Calculated properties

* CdSe (cadmium selenide) in P63mc, No. 186: r2SCAN+rVV10 bulk modulus 54 GPa [lab value: CdSe (wurtzite, P63mc): bulk modulus 53 GPa]
* Sn2InMg9 in P4/mmm, No. 123: DFT-r2SCAN volume 22.1 Å³ per atom
* CaTeO4 (calcium tellurate) in I41/a, No. 88: r2SCAN shifted to the HSE06 gap refractive index at 589 nm (across c) 1.93, refractive index at 589 nm (along c) 1.90
* Au3Pd7Sc2 in Fmmm, No. 69: DFT-r2SCAN states at Fermi level with spin-orbit coupling 0.32 per eV per atom
* C6H10N4 in P21/c, No. 14: DFT-HSE06 calculated band gap 3.80 eV
* ZrTlKTe3 in P21/m, No. 11: r2SCAN+rVV10 electrons per atom (filled shells, Te 5s) 1.8, band centre from the valence band top (filled shells, Te 5s) -10.85 eV, electrons per atom (filled shells, Te 5p) 4.6, band centre from the valence band top (filled shells, Te 5p) -2.33 eV
* PdCsTe in C2/m, No. 12: r2SCAN+rVV10 quadrupole coupling size (Pd) 73.5 MHz, highest NQR line (Pd) 19.8 MHz, field gradient Vzz (Te) -36.2 ×10²¹ V/m², field gradient's asymmetry (Te) 0.15
* CdCs2Te2 in Ibam, No. 72: DFT-HSE06 calculated least direct gap 2.87 eV, calculated band gap with spin-orbit coupling 2.60 eV, calculated least direct gap with spin-orbit coupling 2.60 eV